Computed values

| Formula | Space group | System | Theory | Remark | Result | lab value |
|---|---|---|---|---|---|---|
| SrCu2GeTe4 | I-42m | - | r2SCAN meta-GGA | doubtful: it relaxed to a cell whose proportions differ from the given one's by over 8% | theoretical band gap 0.30 eV | - |
| NOSb | I2_12_12_1, No. 24 | uniaxial strain ε = -1.5% along [001] | DFT (PBEsol) | - | volume 19.9 Å³ per atom | - |
| intermetallic RuCuAl | Imma, No. 74 | uniaxial strain ε = -0.5% along [001] | r2SCAN meta-GGA | - | lattice constant a 4.652 Å; lattice constant b 5.022 Å; lattice constant c 6.615 Å; density 8.235 g/cm³; mean distance to the nearest neighbour 2.478 Å; shortest distance from Ru to its first shell of neighbours 2.728 Å | - |
| SSe3SnTe2Zr2 | Cm, No. 8 | - | rev-vdW-DF2 | - | formation energy -0.90 eV per atom | - |
| LiAl2TaO6 (lithium aluminum tantalum oxide) | R-3, No. 148 | - | BEEF-vdW | - | hole mass (harmonic mean over directions) 2.014 m_e | - |
| NiOPSi | Pmc2_1, No. 26 | - | r2SCAN meta-GGA | - | volume 14.4 Å³ per atom | - |
| Al2As5B2In | R3m, No. 160 | - | r2SCAN meta-GGA | - | lattice constant a 3.819 Å; lattice constant c 48.08 Å; density 4.635 g/cm³; mean distance to the nearest neighbour 2.263 Å | - |
| Ga3In5Se4Te4 | P3m1, No. 156 | - | HSE06+D3 | - | volume 30.9 Å³ per atom | - |
| cubic double perovskite InNbO6Pb2 | - | - | HSE06 hybrid DFT | - | theoretical band gap 3.72 eV | - |
| intermetallic Co4PtAl5 | P4/mmm, No. 123 | - | SevenNet-l3i5 (machine-learned potential) | - | bulk modulus 184 GPa | - |
| ordered In0.6Al0.4P | C2/m, No. 12 | (001) in-plane biaxial strain of +2.4% | PET-OMat-S (machine-learned potential) | - | volume 19.7 Å³ per atom | - |
| intermetallic SrIrPb | P4/nmm, No. 129 | P = 4 GPa | CHGNet 0.3.0 (machine-learned potential) | - | volume 25.3 Å³ per atom | - |
| C10H4Cl2N2S | P-1, No. 2 | P = 6 GPa | HSE06+D3 | doubtful | electron effective mass 1.32 electron masses | - |
| GeOSe2Sr | P2_12_12_1, No. 19 | - | CAM-B3LYP | - | theoretical smallest direct gap 6.201 eV | band gap = 3.16 eV (UV-vis diffuse reflectance) |
| Ba2UAu2S5 (barium uranium gold sulfide) | C2/m, No. 12 | - | r2SCAN meta-GGA | doubtful: the cell isn't fully relaxed | electron effective mass 2.74 electron masses | - |
| C5H5NO3S | P2_1/c, No. 14 | P = 6 GPa | vdW-DF-C09 | - | electron effective mass 1.64 electron masses | - |